Simulation summary

Au2InAlS2Se2 in C2 was studied in SevenNet-l3i5 (machine-learned potential), where its volume per atom equals 26 Å^3/atom.

SrSn3Te3Se in No. 38 was studied in HSE06, where its volume per atom equals 32 Å^3/atom.

Ca2SnGeSe4 in No. 10 was studied in MACE-MPA-0 (machine-learned potential), where its volume per atom equals 27 Å^3/atom.

Within PBEsol, Zr2PdZn in No. 123 is found to have a volume per atom of 18 Å^3/atom.

TiSi2C3 in No. 119 (+1.5% uniaxial deformation along [001]) was studied in r2SCAN, where its volume per atom equals 11 Å^3/atom.

Within rVV10, Zr2PbGeS6Se2 in No. 8 ((100) in-plane biaxial strain of +1%) is found to have a volume per atom of 25 Å^3/atom.

In3BN2P2 in P-4m2 was studied in PBEsol, where its volume per atom equals 17 Å^3/atom.

Ca2LaInN in P4/mmm was studied in PBEsol, where its volume per atom equals 24 Å^3/atom.

SnGe2SeS2 in No. 8 was studied in MACE-MPA-0 (machine-learned potential), where its volume per atom equals 23 Å^3/atom.

Au2Sn in Cmc21 was studied in r2SCAN+SOC, where its volume per atom equals 21 Å^3/atom.

Within PBEsol, V5FeRu2 in Cmmm is found to have a volume per atom of 13 Å^3/atom.

Rb3NaI4 in No. 65 was studied in r2SCAN, where its volume per atom equals 46 Å^3/atom.

RbK2LaBr6 in No. 146 ((0001) in-plane biaxial strain of +1%) was studied in MACE-MPA-0+D3(BJ) (machine-learned potential), where its volume per atom equals 41 Å^3/atom.

Within r2SCAN, GaAlN2 in No. 166 (under an applied pressure of 1.5 GPa) is found to have a volume per atom of 9 Å^3/atom.

Within LDA, stannite Cu2HgGeTe4 in I-42m is found to have a volume per atom of 28 Å^3/atom.

Within PET-OMat-S+D3(BJ) (machine-learned potential), Li2ZnSiS4 in Pmn21 is found to have a volume per atom of 19 Å^3/atom.

CdPtH6 in R-3 was studied in r2SCAN, where its volume per atom equals 9 Å^3/atom.

Within rev-vdW-DF2, NbW3 in No. 71 is found to have a volume per atom of 16 Å^3/atom.

HfNbInC in No. 164 was studied in rVV10, where its volume per atom equals 17 Å^3/atom.

HgSe in No. 136 was studied in r2SCAN, where its volume per atom equals 31 Å^3/atom. Measurements on HgSe (F-43m) find a volume of 27.98 Å³/atom (diffraction).

Within BLYP, Al4N2PSb in No. 6 (+0.5% uniaxial deformation along [001]) is found to have a volume per atom of 17 Å^3/atom.

NaGeSb in No. 186 ((0001) in-plane biaxial strain of +1%) was studied in optB88-vdW, where its volume per atom equals 29 Å^3/atom.

Within rev-vdW-DF2, Mn2Al in Fmmm is found to have a volume per atom of 11 Å^3/atom.

Within PET-OMat-S (machine-learned potential), La2AuCuGe2 in P-6m2 is found to have a volume per atom of 23 Å^3/atom.